{"compound": "Ru₂N", "space_group": "R-3m", "method": "GGA-PBE", "cell volume per atom [Å³/atom]": 11.2}
{"compound": "Fe2PtPd", "space_group": "Pmmm", "system": "(110) surface, 6.5 Å film", "method": "DFT-LDA", "net spin moment [μB/atom]": 1.66}
{"compound": "ordered Hf₀.₅Zr₀.₅GeO₄", "space_group": "I-4", "system": "neutral missing Ge atom (v_Ge) (site 2 of 2), 24-atom simulation cell, with respect to the elemental phases", "method": "GGA-PBEsol", "remark": "doubtful: it includes the strain energy of another functional's geometry", "defect formation energy [eV]": 11.56}
{"compound": "(10-10) MoIr surface", "space_group": "R-3m", "system": "6.3 Å thick layer", "method": "r2SCAN+rVV10", "work function [eV]": 4.72}
{"compound": "B2 HfRu", "method": "PET-MAD-S 1.6 (machine-learned potential)", "enthalpy of formation [eV/atom]": -0.88, "experimental value": "formation enthalpy = -183.6 kJ/mol (calorimetry)"}
{"compound": "(110) ordered Si₀.₅Sn₀.₅ surface", "space_group": "F-43m", "system": "H-passivated thin film, t = 6.4 Å", "method": "HSE06@PBE", "electron affinity [eV]": 3.03}
{"compound": "ZnGeN₂ (zinc germanium nitride)", "space_group": "R3m", "system": "substitutional Au impurity at the Zn site (Au_Zn), 1 out of 7", "method": "PBE+D3", "net spin magnetic moment per cell [Bohr magnetons]": 1.007, "highest spin moment of any atom [Bohr magnetons]": 0.262}
{"compound": "AlAs (aluminum arsenide)", "system": "thin (10-10)-oriented layer, thickness ≈ 14 Å, N substituted for the outermost As", "method": "GGA-PBE", "electron affinity [eV]": 3.69}
{"compound": "ordered SrZr₀.₅Ti₀.₅O₃", "space_group": "I4/m", "system": "substitutional Bi impurity at the Zr site (Bi_Zr), 1 out of 4", "method": "GGA-PBE", "remark": "doubtful: it includes the strain energy of another functional's geometry", "energy of substitution [eV]": 8.57}
{"compound": "CdHfO₃ (cadmium hafnate)", "space_group": "C2/m", "system": "(001) surface plane, 14.1 Å thick layer", "method": "GGA-PBE", "electron affinity [eV]": 3.60}
{"compound": "Li2MgTl", "space_group": "Fm-3m", "method": "GGA-PBEsol", "remark": "doubtful", "DOS within ~0.4 eV of E_F [states/eV per atom]": 0.308}
{"compound": "Ni (nickel)", "method": "r²SCAN", "DOS within ~0.2 eV of E_F [states/eV per atom]": 1.272, "average band velocity magnitude at E_F [10⁵ m/s]": 3.440, "spin polarisation of the electronic states near the Fermi level [%]": -77.51, "highest spin moment of any atom [Bohr magnetons]": 0.736, "experimental value": "ordered moment = 0.6 μB (for Ni, reduced to saturation at 0 K)"}
{"compound": "(010) RhCoPt₂ surface", "space_group": "C2/m", "system": "8.1 Å thick layer", "method": "GGA-PBEsol", "work function [eV]": 5.05}
{"compound": "SnPtS4", "system": "sheet", "method": "RPBE", "ionization energy [eV]": 6.01}
{"compound": "ordered Ge₀.₇Si₀.₃", "space_group": "R3m", "system": "neutral missing Ge atom (v_Ge) (site 3 of 7), 30-atom supercell, Ge-rich conditions", "method": "GGA-PBEsol", "remark": "doubtful", "defect formation energy [eV]": 2.33}
{"compound": "ordered In₀.₄Al₀.₆P₀.₂As₀.₈", "space_group": "Imm2", "method": "GGA-PBEsol", "lowest optical phonon frequency at Γ (imaginary shown as negative) [cm^-1]": 47.59}
{"compound": "Mg₃S₂Te", "space_group": "P3m1", "system": "substitutional Sb impurity at the Mg site (Sb_Mg) (next to 1 S and 3 Te), 1 out of 12", "method": "GGA-PBE", "energy of substitution [eV]": 3.29}
{"compound": "Sc5AlN6", "space_group": "C2/m", "system": "(100) surface, 13.2 Å film", "method": "GGA-PBE", "remark": "doubtful: the gap is so narrow that the bands may be crossed or inverted", "calculated band gap [eV]": 0.07}
{"compound": "ordered W₀.₅Mo₀.₅Te₀.₅S₁.₅", "system": "freestanding sheet", "method": "GGA-PBE", "mean NN distance [angstrom]": 2.479, "thickness between the outermost atoms [angstrom]": 3.501, "unit-cell parameter a [angstrom]": 3.229, "b-axis lattice constant [angstrom]": 5.976, "mean bond length at the Te site for 3-fold coordination [angstrom]": 2.851, "mean bond length at the S site for 3-fold coordination [angstrom]": 2.438}
{"compound": "HfGeO₄ (hafnium germanate)", "space_group": "Cmmm", "method": "vdW-DF2", "remark": "doubtful: it includes the strain energy of another functional's geometry", "enthalpy of formation [eV/atom]": -2.56}
{"compound": "hexagonal GST-147", "space_group": "P-3m1", "system": "substitutional Bi impurity at the Te site (Bi_Te) (site 1 of 4), 1 out of 28", "method": "rVV10", "unit-cell parameter a [angstrom]": 4.368, "lattice constant c [angstrom]": 23.99, "avg. dopant–NN distance (3 neighbors) [angstrom]": 3.083, "relative change in volume per atom [%]": -0.301}
{"compound": "(11-20) ordered Mg₀.₅Zn₀.₅O surface", "space_group": "R3m", "system": "9.8 Å thick layer", "method": "DFT-LDA", "electron affinity [eV]": 4.19}
{"compound": "α-quartz germanium dioxide", "system": "substitutional Bi impurity at the Ge site (Bi_Ge), dopant: Bi, 16.7%", "method": "GGA-PBEsol", "unit-cell parameter a [angstrom]": 5.018, "lattice constant c [angstrom]": 6.045, "avg. dopant–NN distance (4 neighbors) [angstrom]": 2.133, "relative change in volume per atom [%]": 6.463}
{"compound": "InAlPAs", "space_group": "R3m", "system": "Ge substituting for In, 1 in 7", "method": "PET-OMat-S (machine-learned potential)", "energy of substitution [eV]": 0.43}